DFT results

Na2PdC2 (P-3m1, #164), under an applied pressure of 5 GPa by rSCAN → computed direct band gap 1.073 eV; vs experiment: Na2PdC2 (P-3m1) at ambient pressure: smallest direct gap 2.09 eV (powder, diffuse reflectance)